{"formula": "TiMnRhSn", "sg": "F-43m, cubic", "xc": "vdW-DF3-opt1", "volume per atom [Å³/atom]": 14.6}
{"formula": "Ag2SrI4", "sg": "C2/m, monoclinic", "xc": "PET-OMat-S+D3(BJ) (machine-learned potential)", "volume per atom [Å³/atom]": 37.3}
{"formula": "ordered Ga0.5Al0.5N", "sg": "Pmc2_1, orthorhombic", "case": "(001)-plane biaxial strain: -2%", "xc": "DFT (PBEsol)", "volume per atom [Å³/atom]": 10.6}
{"formula": "YGaH6", "sg": "R-3m", "xc": "GAM", "volume per atom [Å³/atom]": 9.2}
{"formula": "CaPd2GeAs", "sg": "Fmm2", "xc": "DFT (PBEsol)", "volume per atom [Å³/atom]": 18.4}
{"formula": "Rb2PdF5", "sg": "P4/mmm", "case": "at 5 GPa", "xc": "SOGGA", "volume per atom [Å³/atom]": 16.2}
{"formula": "Mo2BP", "sg": "P6_3/mmc, hexagonal", "xc": "PET-OMAD-S (machine-learned potential)", "volume per atom [Å³/atom]": 12.7}
{"formula": "ordered Cd0.25Hg0.25Zn0.5Se", "sg": "Cm, monoclinic", "case": "uniaxial strain ε = +2% along [100]", "xc": "PET-MAD-S 1.6+D3(BJ) (machine-learned potential)", "volume per atom [Å³/atom]": 25.6}
{"formula": "Rb2Cu2HfS4", "sg": "C222", "case": "-1.5% uniaxial strain along [001]", "xc": "HSEsol", "volume per atom [Å³/atom]": 23.5}
{"formula": "Sc2TiGaC", "sg": "P4/mmm", "xc": "PET-OMat-S (machine-learned potential)", "volume per atom [Å³/atom]": 16.7}
{"formula": "Rh3CuAl4", "sg": "P4/mmm, tetragonal", "xc": "DFT (PBEsol)", "volume per atom [Å³/atom]": 13.1}
{"formula": "ordered Hg0.75Zn0.25Se0.25Te0.75", "sg": "Pmm2, orthorhombic", "xc": "PET-MAD-S 1.6+D3(BJ) (machine-learned potential)", "volume per atom [Å³/atom]": 31.6}
{"formula": "CdZn2Se3", "sg": "P3m1, trigonal", "case": "P = 4.5 GPa", "xc": "WC", "volume per atom [Å³/atom]": 22.7}
{"formula": "YTiSi", "sg": "P4/nmm, tetragonal", "xc": "BEEF-vdW", "volume per atom [Å³/atom]": 20.5}
{"formula": "ZrNbSi2As2", "sg": "P4mm, tetragonal", "xc": "rev-vdW-DF2", "volume per atom [Å³/atom]": 17.3}
{"formula": "Sc4InB2S", "sg": "P-6m2, hexagonal", "xc": "PET-MAD-S 1.6 (machine-learned potential)", "volume per atom [Å³/atom]": 18.5}
{"formula": "GeZr2C3", "sg": "P3m1, trigonal", "xc": "DFT (PBEsol)", "volume per atom [Å³/atom]": 14.8}
{"formula": "AgPS", "sg": "Pnma, orthorhombic", "case": "(001)-plane biaxial strain: +2.4%", "xc": "DFT (r2SCAN)", "volume per atom [Å³/atom]": 21.3}
{"formula": "La2Zn2AsSbO2", "sg": "P4mm, tetragonal", "case": "(001)-plane biaxial strain: +2.4%", "xc": "GAM", "volume per atom [Å³/atom]": 22.1}
{"formula": "zinc blende gallium antimonide", "sg": "F-43m, cubic", "case": "P = 1.5 GPa", "xc": "r2SCAN+D3(BJ)", "volume per atom [Å³/atom]": 27.7}
{"formula": "LuCuSSe", "sg": "P3m1", "xc": "DFT (r2SCAN)", "volume per atom [Å³/atom]": 21.0}
{"formula": "AuRhS2", "sg": "R-3m, rhombohedral", "xc": "hybrid DFT (HSE06)", "volume per atom [Å³/atom]": 18.9}
{"formula": "orthorhombic lanthanum scandate", "xc": "PET-MAD-S 1.6 (machine-learned potential)", "volume per atom [Å³/atom]": 13.3, "experiment": "volume 13.31 Å³/atom (diffraction)"}
{"formula": "ordered CaHf0.5Zr0.5Sb2", "sg": "P2/m, monoclinic", "xc": "DFT (PBEsol)", "volume per atom [Å³/atom]": 27.0}
{"formula": "Ca6Sn2NF", "sg": "Fm-3m", "xc": "B3PW91", "volume per atom [Å³/atom]": 23.7}
{"formula": "Hf2SnO6", "sg": "P-31m, trigonal", "xc": "MS1", "volume per atom [Å³/atom]": 12.1}
{"formula": "AuIn2", "sg": "I4/mcm, tetragonal", "xc": "SevenNet-l3i5 (machine-learned potential)", "remark": "doubtful: it relaxed to a cell whose proportions differ from the given one's by over 8%", "volume per atom [Å³/atom]": 23.6, "experiment": "AuIn2 (Fm-3m): volume 22.91 Å³/atom (diffraction)"}
{"formula": "B2AsP", "sg": "P3m1", "case": "2 + 2 superlattice", "xc": "PET-MAD-S 1.6 (machine-learned potential)", "volume per atom [Å³/atom]": 12.7}
{"formula": "K2TiRuC6", "sg": "Fm-3m", "xc": "SevenNet-0 (machine-learned potential)", "volume per atom [Å³/atom]": 14.0}
{"formula": "HfWS2Te2", "sg": "P3m1, trigonal", "xc": "DFT (LDA)", "volume per atom [Å³/atom]": 22.1}
{"formula": "AsP", "sg": "P-3m1, trigonal", "case": "P = 4 GPa", "xc": "rVV10", "volume per atom [Å³/atom]": 20.9}
{"formula": "ordered Sn0.375Si0.625", "sg": "R3m, rhombohedral", "xc": "hybrid DFT (HSE06)", "volume per atom [Å³/atom]": 25.3}